CsRbSc₂O₄ in #51 by r²SCAN+rVV10 → magnetic moment 0.00 μB/atom
ZrTeSe in #156 by optB86b-vdW → ΔE_f -1.13 eV per atom
Ga₂ZrTeO₈ in #3 by DFT-r2SCAN → cell volume per atom 10.8 Å3/atom
GaSb subjected to a strain of +1.4% by golden rule on k·p from HSE with spin-orbit coupling, exact exchange interpolated by composition → coefficient of radiative recombination (B) 2.32 10⁻¹⁰ cm³/s
Nd2Rh2AuSi3 in Amm2, (001) surface by RPBE → RPBE ΔE_ads(*O) -0.97 eV
NaIr₂As₂ in #139 by DFT-r2SCAN → calculated density 9.34 g cm⁻³, atomization energy per atom 4.64 eV per atom, DOS at E_F 0.26 per eV per atom
Ba2La2Al8H in Pmm2, no spin by DFT-r2SCAN → ΔE_f -0.40 eV per atom
Sr2Ta2O7 in Cmcm by DFT-r2SCAN → ΔE_f -3.33 eV per atom
SiO2: α-quartz with 1 F, 2 Ge and 2 O added, and 2 Si removed, in charge state −1, structure 0da244 by our DFT code (PBEsol) → energy relative to the starting structure -1.35 eV
Heusler Pd2TiSn in Fm-3m by r²SCAN+rVV10 → ΔE_f -0.63 eV per atom
CaNiGe in #62, (1 0 1)-oriented surface, spin-restricted by r²SCAN+rVV10 → E_surf 0.84 J/m2
PaPd2Sn in Fm-3m by DFT-r2SCAN → cell volume per atom 20.0 Å3/atom
LaNiGeSi in Cmcm, (110) surface by PET-MAD → non-dissociative H₂ adsorption energy for structures optimised and evaluated with a machine-learning interatomic potential -0.17 eV, H₂ dissociation final-state energy E_FS (adjacent fragments, ML potential energies and geometries) -0.55 eV
zinc phosphate in #2 by DFT-PBEsol → magnetic moment 0.00 μB/atom
Rb₄HfO₄ in #114 by DFT-HSE06 → computed E_gap 4.46 eV
bismuth orthoborate in #14 by DFT-r2SCAN → cell volume per atom 12.7 Å3/atom; vs expt.: volume 13.07 Å³/atom (diffraction)
GaP doped to 10^18.3 cm⁻³ with zinc, grown at 800 °C in 10^−1.5 bar of hydrogen with the anion chemical potential a fraction 0.9 of the way from the anion-poor to the anion-rich limit, and subsequently annealed at 625 °C by VASP (PBEsol) → log10 of the hole concentration in cm⁻³ 18.19, acceptor depth 0.0404 eV, dopant supersaturation -0.590 eV
BeGa₂Se₄ in #82 by HSE06+D3 → computed lowest direct bandgap 2.96 eV, calculated density 5.17 g cm⁻³, E_compound − E_competing phases -13 meV atom⁻¹
Li₂BeS₂ in #115, P(S) defect by the study of a defect (r²SCAN+rVV10, against HSE06's band edges) → E_form (mid-gap Fermi level, growth conditions favoring the defect) 0.92 eV
TiSi2N4 in P-3m1 by r²SCAN+rVV10 → cell volume per atom 10.2 Å3/atom
Ba₂Zn in #139, (0 0 1)-oriented surface by RPBE → RPBE ΔE_ads(*N) -0.04 eV
Pa₂As₃Se in #129 by DFT-r2SCAN → calculated density 9.49 g cm⁻³, E_compound − E_competing phases 19 meV atom⁻¹, atomization energy per atom 5.17 eV per atom, DOS at E_F 0.48 per eV per atom
3C-C layer (6 µm, 5e16 cm⁻³ doping) by VASP (PBE) (remark: an upper limit) → log10 tunneling leakage at breakdown -20 A/cm²
GdSeCl in #59 by r²SCAN+rVV10 → ΔE_f -2.36 eV per atom
PbCl2F2 in I4/mmm, (001) surface by band alignment in G0W0 (on r²SCAN's bands) → ionization energy (G0W0) 10.04 eV, G0W0 electron affinity of the most stable surface 5.95 eV
Hf3P2 in Pnma, (111) surface by DFT-r2SCAN → work function Φ 4.07 eV
Th3In in Pm-3m by DFT-PBE → cell volume per atom 30.5 Å3/atom
TiIr2Be2 in I4/mmm by DFT-r2SCAN → ΔE_f -0.62 eV per atom
calcite calcium carbonate by a hybrid's calculation of manganese's light (HSE06 ΔSCF on r²SCAN+U's structure, scaled to measurement) → luminescence energy of divalent manganese 2.03 eV
⅔ H + ⅓ I on Si(111) at −1.9% strain by DFT-PBEsol → E_grafting -0.271 eV per site
Al₄Hf₃S₁₂ in #12, (0 0 1)-oriented surface by r²SCAN+rVV10 → E_vac − E_VBM 6.91 eV
L12 Pt₃Sn in #221 by DFT-r2SCAN → calculated density 17.92 g cm⁻³, E_compound − E_competing phases -48 meV atom⁻¹, atomization energy per atom 5.47 eV per atom, DOS at E_F 0.30 per eV per atom